DFT results

CaMg2S3 (space group P-3m1); LDA (remark: doubtful: it includes the strain energy of another functional's geometry); E_f -1.91 eV atom⁻¹
Ir2Si (space group Pnma); PET-OMat-S (machine-learned potential); E_f -0.47 eV atom⁻¹
Zr6Al2BC (space group Fm-3m), (1,1) superlattice; LDA (remark: doubtful: it includes the strain energy of another functional's geometry); E_f -0.45 eV atom⁻¹
CaAuBi (space group P63mc); r2SCAN; E_f -0.77 eV atom⁻¹
Fe2Co2Al3Si (space group P4/mmm), (4,4) superlattice; LDA (remark: doubtful: it includes the strain energy of another functional's geometry); E_f -0.58 eV atom⁻¹
CrPt (space group P4/mmm); PBEsol; E_f -0.13 eV atom⁻¹
Ca4Mg3Cd (space group Im-3m); HSE06; E_f -0.13 eV atom⁻¹
LiBSe2 (space group I-42d); r²SCAN+D4; E_f -0.68 eV atom⁻¹
TiRu (space group P4/nmm); PBEsol; E_f -0.28 eV atom⁻¹ [measured: TiRu (Pm-3m): formation enthalpy -154 kJ/mol (calorimetry)]
MgCdAt4 (space group P2221), 4 + 4 superlattice; r2SCAN; E_f -1.03 eV atom⁻¹
LaAlTeSe (space group Pm), (1,1) superlattice; vdW-DF-C09; E_f -1.22 eV atom⁻¹
BaGaSb (space group P3m1); WC (remark: doubtful: it includes the strain energy of another functional's geometry); E_f -0.71 eV atom⁻¹
Ir2SnGe (space group P-6m2), (1,1) superlattice; r2SCAN; E_f -0.24 eV atom⁻¹
Cs2TeSeS4 (space group P1); HSE06; E_f -0.56 eV atom⁻¹
SrNi2Ge (space group R-3m); PET-OMat-S (machine-learned potential); E_f -0.41 eV atom⁻¹
orthorhombic VIr; vdW-DF-cx (remark: doubtful: it includes the strain energy of another functional's geometry); E_f -0.54 eV atom⁻¹
Ti4GaCuZn6 (space group P2/m), (1,1) superlattice; r2SCAN; E_f -0.30 eV atom⁻¹
Sc2CuAl3 (space group P3m1); r2SCAN; E_f -0.46 eV atom⁻¹
YLuH2ClI3 (space group P3m1), 2 + 2 superlattice; r²SCAN+D3(BJ); E_f -1.65 eV atom⁻¹
NbMoWAl (space group P4/mmm), (2,2) superlattice; PBEsol; E_f 0.01 eV atom⁻¹
Zr8MnNi (space group C2/m), (2,2) superlattice; PBEsol; E_f -0.09 eV atom⁻¹
MoPt2-type WPt2; WC (remark: doubtful: it includes the strain energy of another functional's geometry); E_f -0.36 eV atom⁻¹
Nb2B3 (space group Cmcm); PBEsol; E_f -0.84 eV atom⁻¹
Na2SrSe2 (space group P-3m1); PET-OMat-S (machine-learned potential); E_f -1.45 eV atom⁻¹